First-principles data

monoclinic Hf3NbN4 (C2/m), biaxial ε∥ = -1.2%, (010) plane by GGA-PBE → D(E) averaged from about 0.2 eV below to about 0.2 eV above EF 0.323 states/eV per atom, elastic strain energy 5.516 meV atom⁻¹, average in-plane stress (σxx + σyy)/2 (tensile > 0) -6.493 GPa
monoclinic Fe3Ni3Se8 (C2/m) by rev-vdW-DF2 → magnetic moment 0.12 μB/atom
tetragonal WCoSi4 (P4/mmm) by r²SCAN → D(E) averaged from about 0.2 eV below to about 0.2 eV above EF 0.254 states/eV per atom
MgO (Fm-3m), -1.2% biaxial strain in the (001) plane by GGA-PBEsol → calculated band gap 4.46 eV; vs experiment: unstrained MgO (rocksalt, Fm-3m): band gap 7.5 eV (direct)
InS (I4/mcm), -0.75% uniaxial strain along [001] by HSE06@PBE → calculated minimum direct energy gap 0.751 eV; vs experiment: unstrained InS (orthorhombic, Pnnm): smallest direct gap 2.58 eV (single crystal, 10 K, optical absorption)
trigonal LaYIn2O6 (P3m1) by r²SCAN → cell length a 3.657 Å, lattice constant c 11.73 Å, volumetric mass density 6.764 g cm⁻³, mean NN distance 2.268 Å, smallest first-neighbour distance of oxygen 2.164 Å, distance from O to its farthest first-shell neighbor 3.154 Å
cubic Mn3GaN (Pm-3m), without spin polarization by SCAN → D(E) averaged from about 0.4 eV below to about 0.4 eV above EF 1.365 states/eV per atom
W2MoO9 (P-3m1), -1.5% uniaxial strain along [0001] by r²SCAN → cell length a 5.408 Å, lattice constant c 6.487 Å, volumetric mass density 6.139 g cm⁻³, mean NN distance 1.897 Å, smallest first-neighbour distance of molybdenum 1.894 Å, distance from Mo to its farthest first-shell neighbor 1.894 Å
rhombohedral In2Al3P2As3 (R3m), under 2 GPa pressure by r²SCAN → volume per atom 23.4 Å3/atom
InGaSeTe (P4/mbm) by GGA-PBEsol → calculated band gap 0.00 eV
Hg2SSe (P3m1) by GGA-PBE → cell length a 4.334 Å, lattice constant c 7.098 Å, volumetric mass density 7.368 g cm⁻³, mean NN distance 2.629 Å, smallest first-neighbour distance of mercury 2.601 Å, distance from Hg to its farthest first-shell neighbor 2.720 Å
δ2-MoN by LAK → volume per atom 10.3 Å3/atom; vs experiment: MoN (P63mc): volume 10.01 Å³/atom (diffraction)
tetragonal Ge2Si (I-4m2), biaxial ε∥ = +2%, (110) plane by r²SCAN (remark: doubtful) → average electron effective mass 0.26 m_0
xanthoconite Ag3AsS3, -1% strain applied along the [001] axis by mBJ → average electron effective mass 1.27 m_0
TiZr2N3 (P-3m1) by GGA-PBE → volume per atom 11.3 Å3/atom
rhombohedral ordered Ga0.5Al0.5N (R-3m) by GGA-PBE → frequency of the lowest Γ-point optical mode (negative values denote imaginary frequencies) 184.3 cm⁻¹, one-third of the trace of the high-frequency dielectric tensor 6.468; vs experiment: Ga0.5Al0.5N (alloy, P63mc): electronic permittivity 4.4 (film, in the basal plane, infrared ellipsometry)
SiO2 (P6222) by HSE06@PBE → calculated minimum direct energy gap 7.727 eV; vs experiment: SiO2 (P42/mnm): optical gap 8.75 eV (single crystal, 290 K, optical absorption threshold)
tetragonal BaPbSn2O6 (P4/mmm) by GGA-PBEsol → bulk modulus 157 GPa
hexagonal CsMgCl3 (P63/mmc), +1.5% uniaxial strain along [0001], other dimensions held by GGA-PBE → mean NN distance 2.767 Å, smallest first-neighbour distance of chlorine 2.527 Å, distance from Cl to its farthest first-shell neighbor 2.527 Å
rhombohedral PbZnSeTe (R3m) by LDA → volume per atom 30.5 Å3/atom
TaPbSe2 (P-6m2), -3% uniaxial strain along [11-20], other dimensions held by PET-MAD-S 1.6 (machine-learned potential) → elastic strain energy 7.827 meV atom⁻¹, stress along the uniaxial loading direction (positive for tension) -3.478 GPa
trigonal Sr3SiSe (P3m1), under 2 GPa pressure by GGA-PBEsol (remark: doubtful) → harmonic mean of the directional hole effective masses 0.354 m_0
cubic Li2WO4 (Fd-3m) by SevenNet-l3i5 (machine-learned potential) (remark: without LO-TO splitting) → highest Γ-point phonon frequency 879 cm⁻¹
rhombohedral Y6FeCo2Ni15 (R3m) by GGA-PBE → ΔHf -0.33 eV atom⁻¹
Nd2CuO4 (I4/mmm) by GGA-PBEsol → magnetic moment 0.81 μB/atom
O3-NaNiO2 (R-3m) by LDA → D(E) averaged from about 0.2 eV below to about 0.2 eV above EF 0.561 states/eV per atom, Fermi-surface average of vF 1.396 10⁵ m/s, degree of spin polarisation around EF 99.05 %, max. atomic spin moment ms 0.704 μ_B; vs experiment: NaNiO2 (monoclinic Jahn-Teller distorted layered structure, C2/m): ordered moment 1 μB (powder, for Ni, neutron diffraction)
HfRu2IrO8 (Pmmm) by GGA-PBE → D(E) averaged from about 0.4 eV below to about 0.4 eV above EF 0.566 states/eV per atom
CoVS2Se2 (P-6m2) by r2SCAN+rVV10 (remark: doubtful: it includes the strain energy of another functional's geometry) → ΔHf -0.52 eV atom⁻¹
hexagonal Hf3V2Ga3 (P63/mcm) by GGA-PBE → ΔHf -0.40 eV atom⁻¹
monoclinic ordered Mo0.2W0.8 (C2/m) by GGA-PBE → D(E) averaged from about 0.2 eV below to about 0.2 eV above EF 0.489 states/eV per atom
Mg5ZnO6 (P-6m2) by GGA-PBE → harmonic mean of the directional hole effective masses 2.533 m_0
triclinic Si3GeN4SeO (P1), biaxial ε∥ = +0.75%, (100) plane by GGA-PBEsol (remark: doubtful) → harmonic mean of the directional hole effective masses 1.621 m_0